Computed values

## TiAl3 in I4/mmm
HISS results
DOS within ~0.4 eV of EF: 0.269 states/eV per atom

## Pt3AuSb8 in #148, Si_Sb (next to 1 Au, 2 Pt and 1 Sb), 1 in 16
OFR2 results
remark: doubtful: it includes the strain energy of another functional's geometry
substitution energy: 0.24 eV

## RuPdGeSi in #31
SevenNet-l3i5 (machine-learned potential) results
remark: without LO-TO splitting
top zone-centre optical mode: 362 cm^-1

## CaTiP2O8 in C2/m, neutral P interstitial, 36-atom cell
MGGAC results
M_tot per cell: 1 μ_B
maximum spin magnetic moment on a single atom: 0.868 μ_B

## Ta2NbWSe8 in #25
rev-vdW-DF2 results
DOS within ~0.4 eV of EF: 0.578 states/eV per atom

## LiLaAg2P2 in P-3m1, (10-10) surface, 14.8 Å film
PET-OMAD-S (machine-learned potential) results
surface energy σ: 1.09 J m⁻²

## V2MoMn in #225, (110) surface plane, 4.2 Å film
DFT-PBEsol results
surface energy σ: 3.05 J m⁻²

## YZnGa2 in #123, Zn_Y[0], 32-atom cell
DFT-PBEsol results
DOS within ~0.4 eV of EF: 0.392 states/eV per atom

## Ru3CuAl2 in #164, (10-10) surface plane, 10.9 Å film
BEEF-vdW results
remark: doubtful: it includes the strain energy of another functional's geometry
surface energy σ: 2.39 J m⁻²

## TlCdAsBr6 in #149
SevenNet-l3i5 (machine-learned potential) results
remark: without LO-TO splitting
top zone-centre optical mode: 170 cm^-1

## L12 Fe3Ga, Pb_Ga, 1 in 8
hybrid DFT (HSE06) results
substitution energy: 1.54 eV

## CuInCr4S8 in F-43m
DFT-PBEsol results
cell parameter a: 9.962 Å
expt.: a = 10.06 Å (A-site ordered cubic spinel, 300 K, synchrotron powder XRD)

## Hf3Zr4TiN8 in #166, S_N (next to 3 Hf and 3 Zr), 1 in 16
DFT-PBEsol results
substitution energy: 2.93 eV

## Sr2TeI2 in #164, Sb_Te, 1 in 7
rVV10 results
substitution energy: 2.53 eV

## CdAlCl4 in #2, isolated sheet, 2 layers
r2SCAN+D3(BJ) results
me*: 1.01 m0

## PbTe2 in #140, (100) surface plane, 6.9 Å film
hybrid DFT (HSE06) results
remark: doubtful
theoretical band gap: 0.20 eV

## Hf3Zr2Ti2N7 in #12, Fe_Ti, 16.7% Fe
DFT (r2SCAN) results
DOS within ~0.4 eV of EF: 0.362 states/eV per atom
spin polarization near EF: -5.98 %
M_tot per cell: 3.84 μ_B
maximum spin magnetic moment on a single atom: 3.211 μ_B

## SnGeBi2Se5 in Cm, (010) surface, 5.8 Å film
DFT (LDA) results
conduction band minimum below the vacuum level: 3.84 eV

## SrO2, thin film exposing the (100) face, about 10 Å thick
DFT (r2SCAN) results
ionization potential (IP): 4.25 eV

## Ni2AgAl3 in #156, (11-20) surface plane, 4.2 Å film
DFT (r2SCAN) results
nearest-neighbor distance averaged over all atoms: 2.437 Å
geometric slab thickness excluding atomic radii: 2.917 Å
shortest interatomic distance d_min: 2.281 Å

## CuPdBiSe3 in #19, (010) surface plane, 4.0 Å film
HISS results
theoretical band gap: 0.86 eV

## Mg2NiO3 in #164, (11-20) surface plane, 6.0 Å film
DFT (r2SCAN) results
net magnetization: 0.33 μ_B/atom

## GaAl2PAs2 in P3m1, Si substituting for P (next to 1 Al and 3 Ga), 1 in 8
WC results
theoretical largest energy gap near the Fermi level: 1.074 eV
theoretical electronic gap between occupied and empty levels: 0.000 eV

## BaAl4Se7 in #7
hybrid DFT (HSE06) results
cell parameter a: 7.684 Å
b: 6.581 Å
c: 14.87 Å